At the HSE06 level, Sc3IrO6 [R-3, #148] (under biaxial strain of +1% in the (0001) plane, other dimensions fixed) shows a calculated E_g^dir of 3.822 eV.

According to MS-B86bl, Ni4PdAl3 [P4/mmm, #123] has a calculated E_g of 0.00 eV.

According to PBE+U, Co3Ni9O16 [P-4m2] has a cell volume per atom of 10.1 Å³ per atom.

At the r²SCAN+rVV10 level, TiMn2Se6 [P-3m1] (at 2 GPa) shows a net magnetic moment μ of 0.67 μ_B/atom.

According to PET-MAD-S 1.6 (machine-learned potential), Sr2Zn3Ge5 [P-4m2, #115] (remark: without LO-TO splitting) has a highest Γ-point phonon frequency of 213 cm-1.

At the HSE06 level, Sn3GeO8 [Immm, #71] (under biaxial strain of -2.4% in the (001) plane) shows a lattice parameter a of 6.075 Å, a length of lattice vector b of 6.448 Å, a length of lattice vector c of 6.679 Å, a crystallographic density D_x of 7.067 g cm⁻³, an average nearest-neighbor distance of 1.925 Å and a shortest O nearest-neighbour distance of 1.895 Å.

According to MACE-MPA-0 (machine-learned potential), SrO2 [Pa-3] has a cell volume per atom of 16.0 Å³ per atom. In experiments on SrO2 (I4/mmm), the volume is 13.76 Å³/atom (diffraction).

At the r2SCAN level, platinic oxide [Pa-3, #205] (under biaxial strain of +1.2% in the (111) plane) shows an elastic strain energy of 4.651 meV per atom and a mean in-plane stress (negative in compression) of 6.547 GPa.

According to PBEsol, YAuOS [Cmme, #67] has a formation enthalpy of -2.01 eV per atom.

At the TASK level, Ba2CaS3 [P-3m1] shows a calculated E_g^dir of 3.843 eV.

At the HSE06 level, K3Nb2S11 [C2/c, #15] (remark: doubtful) shows a hole effective mass (harmonic mean over directions) of 7.058 m_e.

At the AM05 level, elemental ruthenium [Fm-3m, #225] shows a B_0 of 347 GPa. As measured, Ru (P63/mmc) has a bulk modulus of 320.8 GPa (300 K).

According to EAM (force field), AuCu7 [Fm-3m, #225] has a lowest q = 0 optical phonon frequency ν_opt (minus sign if imaginary) of 60.54 cm-1.

At the PBEsol level, Cd3Zn4Te7 [Cm] shows a formation enthalpy of -0.39 eV per atom.

At the PBEsol level, Y2CoNi4Ge3 [P-4m2, #115] shows a cell volume per atom of 15.1 Å³ per atom.

At the r²SCAN+rVV10 level, C16H8N2 [P-1, #2] (remark: doubtful: it includes the strain energy of another functional's geometry) shows a formation enthalpy of 0.07 eV per atom.

According to r2SCAN, Fe8Pt6CoPd [P-1, #2] (at 5 GPa) has a cell volume per atom of 13.3 Å³ per atom.

According to r2SCAN, CmPd3 [Pm-3m, #221] has a net magnetic moment μ of 0.00 μ_B/atom.

At the rev-vdW-DF2 level, I [I4/mmm] shows a crystallographic density D_x of 5.558 g cm⁻³, an average nearest-neighbor distance of 3.223 Å, a lattice parameter a of 3.223 Å and a mean distance d_avg of the 4 nearest atoms from the I site of 3.223 Å. Measurements on I (I2 molecular solid, Cmce) find a density of 4.93 g/cm³ (298 K).

At the PBEsol level, lutecium [P63/mmc, #194] shows a crystallographic density D_x of 10.56 g cm⁻³, an average nearest-neighbor distance of 3.333 Å, a lattice parameter a of 3.446 Å, a length of lattice vector c of 5.349 Å and an average distance from the Lu site to its first coordination shell of 3.333 Å. Experiment gives it a density of 9.841 g/cm³ (298 K) and a = 3.503 Å.

According to r²SCAN+D3(BJ)-ATM, Ba2Li6In [P-3m1, #164] (-1.5% strain applied along the [0001] axis) has a cell volume per atom of 28.5 Å³ per atom.

According to PBEsol, Cs2CrClBr5 [I4mm, #107] has a cell volume per atom of 31.6 Å³ per atom.

According to mTASK, Na2PtC6N6 [P-31m, #162] (remark: doubtful) has an average electron effective mass of 4.82 m_e.

At the PET-OMat-S (machine-learned potential) level, AgCu4S4 [P-3m1, #164] shows a cell volume per atom of 17.2 Å³ per atom.

At the HSE06 level, Sr2CoTaO6 [Fm-3m, #225] (remark: doubtful: it includes the strain energy of another functional's geometry) shows a formation enthalpy of -2.72 eV per atom.

According to r2SCAN, Y6Sc2O [Fm-3m, #225] has a B_0 of 51 GPa.

According to MACE-MPA-0+D3(BJ) (machine-learned potential), Ca3Mg2Li2P4 [P-3m1, #164] has a cell volume per atom of 19.3 Å³ per atom.

According to r2SCAN, RhCoPtAl [Pmmm, #47] (parallel spins) (remark: doubtful: it relaxed to a cell whose proportions differ from the given one's by over 8%) has a DOS near E_F (about ±0.4 eV) of 0.630 states/eV per atom, a spin polarisation near the Fermi level of -49.98 % and a maximum local spin moment of 2.119 Bohr magnetons.

According to PBEsol, BaAuAlH6 [F-43m, #216] has a formation enthalpy of -0.16 eV per atom.

According to SCAN0, barium monosulfide [P63/mmc, #194] (applied [0001]–[11-20] shear of +6.75%) has a calculated E_g^dir of 4.032 eV. Experimentally, unstrained BaS (phase not stated) has a smallest direct gap of 3.94 eV (2 K, at X).

At the TM level, PtCu5Al4 [P3m1, #156] (under biaxial strain of -3.6% in the (0001) plane) (remark: doubtful) shows a DOS near E_F (about ±0.2 eV) of 0.308 states/eV per atom.

At the r2SCAN level, V2CSn [Ama2, #40] shows a DOS near E_F (about ±0.2 eV) of 0.707 states/eV per atom.